Simulation summary

When Ag2CuSn [Pmm2] ((001)-plane biaxial strain: +0.8%) is calculated with PET-OMAD-S (machine-learned potential), the V/N is 16.9 A^3/atom.
When FeMn2Te3 [R32] is calculated with PBE, the V/N is 21.1 A^3/atom.
When Ge3C2 [Cm] (+1.5% biaxial strain in the (001) plane) is calculated with PBE, the V/N is 14.4 A^3/atom.
When low quartz (silicon(IV) oxide) is calculated with PET-OMat-S (machine-learned potential), the V/N is 13.3 A^3/atom. Experiment gives it a volume of 12.58 Å³/atom (diffraction).
We ran LDA on tetradymite-type Sb2SeTe2 [R-3m] and found that its V/N is 29.2 A^3/atom. In experiments on it, the volume is 30.32 Å³/atom (302 K, diffraction).
When L12 Pt3Zn [Pm-3m] is calculated with LDA, the V/N is 14.2 A^3/atom. Experimentally, it has a volume of 14.75 Å³/atom (diffraction).
We ran r²SCAN+D3(BJ) on AlInMgO4 [R3m] (at p = 6 GPa) and found that its V/N is 10.7 A^3/atom.
When Ca2WN2 [C2/m] (-1.5% biaxial strain in the (100) plane) is calculated with SevenNet-0 (machine-learned potential), the V/N is 16.5 A^3/atom.
We ran PBEsol on Al5Cd3 [P2/m] and found that its V/N is 18.6 A^3/atom.
When Hf2YZr [Pmm2] is calculated with PBE, the V/N is 24.6 A^3/atom.
When HfTaAlC [P-3m1] (+1.2% uniaxial strain along [0001]) is calculated with PBE, the V/N is 15.6 A^3/atom.
We ran PBE on Al2As3Ga3P2 [R3m] and found that its V/N is 22.5 A^3/atom.
We ran GFN1-xTB (tight binding) on C6Si5Sn [P3m1] and found that its V/N is 11.6 A^3/atom.
When HfO8Sn3 [P-42m] is calculated with r2SCAN, the V/N is 11.3 A^3/atom.
When Al7P2As5 [R3m] (-1% biaxial strain in the (0001) plane) is calculated with PET-MAD-S 1.6 (machine-learned potential), the V/N is 21.9 A^3/atom.
We ran SevenNet-l3i5 (machine-learned potential) on Mo2NbTi [P2/m] and found that its V/N is 16.5 A^3/atom.